Task: estimate the PET-MAD-S 1.6 (machine-learned potential) result for tetragonal yttrium scandium aluminum nitride (Y3Sc2AlN6) (space group P4/mmm).
Answer: mean atomic volume 12.8 Å^3/atom

Task: estimate the PET-OMAD-S (machine-learned potential) result for zinc-blende GaAs (remark: without LO-TO splitting).
Answer: maximum zone-center phonon frequency (no LO-TO splitting) 255 cm^-1
When GaAs (F-43m) is measured, the highest zone-centre phonon is 268.2 cm⁻¹ (far-infrared ellipsometry).